Simulation summary

With r²SCAN+rVV10, we obtain for Br3CrK (P-1) a density of 3.79 g/cm³ and a cohesive energy of 3.18 eV/atom.
With r2SCAN, we obtain for B2FeMn2V2 (Pmmn) a net moment of 0.00 μB/atom.
Calculations on K5RbS3 (Imm2) with r²SCAN+rVV10 yield a density of 2.05 g/cm³, an energy above competing phases of 11 meV/atom and a cohesive energy of 2.89 eV/atom.
With r2SCAN, we obtain for MAX-phase GaNV2 a bulk modulus of 173 GPa.
With PBE, we obtain for Cu2NiZn (P4/mmm) a theoretical band gap of 0.00 eV.
Calculations on Er2Co3Al9 (Cmcm) with r2SCAN yield a bulk modulus of 123 GPa.
With r²SCAN+U, we obtain for NiPd2Cl6 (C2/m) a density of 3.96 g/cm³ and an energy above competing phases of 54 meV/atom.
With r²SCAN+U, we obtain for CrO6Sr2V (Fm-3m) an energy of formation of -2.87 eV/atom.
With G0W0 with the Bethe-Salpeter equation (from r²SCAN), we obtain for SiHS (Fdd2) a theoretical optical gap by G0W0 and the Bethe-Salpeter equation of 4.50 eV, an energy of the lowest direct exciton by G0W0 and the Bethe-Salpeter equation of 4.57 eV and a theoretical binding energy of the exciton that the optical gap counts of 0.75 eV.
Calculations on Co7Pt (P4/mmm) with r2SCAN yield a density of 10.95 g/cm³, an energy above competing phases of 32 meV/atom, a cohesive energy of 4.88 eV/atom and a states at Fermi level of 0.63 per eV per atom.
As measured, BaI2 (Pnma) has a volume of 42.18 Å³/atom (diffraction). Calculations on orthorhombic BaI2 (NSP calculation) with PBE yield a volume of 44.0 Å³/atom.
With r²SCAN+U+rVV10, we obtain for Cl6MnRb2Ti (C2/m) a volume of 26.1 Å³/atom.
With r2SCAN, we obtain for GePtTh (P63/mmc) a volume of 21.9 Å³/atom.
Calculations on calcite-type AlBO3 (R-3c) with PET-OMAD, quasi-harmonic to first order (on a structure that the potential relaxed and DFT didn't) yield a mean linear thermal expansion at 300 K by a learned potential of 6.1 10⁻⁶/K, a mean linear thermal expansion from 300 to 1000 K by a learned potential of 8.3 10⁻⁶/K, a mean Grüneisen parameter at 300 K by a learned potential of 1.22, a thermal expansion along a at 300 K by a learned potential of 6.1 10⁻⁶/K, a thermal expansion along b at 300 K by a learned potential of 6.1 10⁻⁶/K and a thermal expansion along c at 300 K by a learned potential of 6.3 10⁻⁶/K.
Calculations on tetragonal GaMn2Pt with PBE yield an energy of formation of -0.32 eV/atom.
Calculations on O3RaTi (Cmc21) with r2SCAN yield a theoretical least direct gap of 4.36 eV.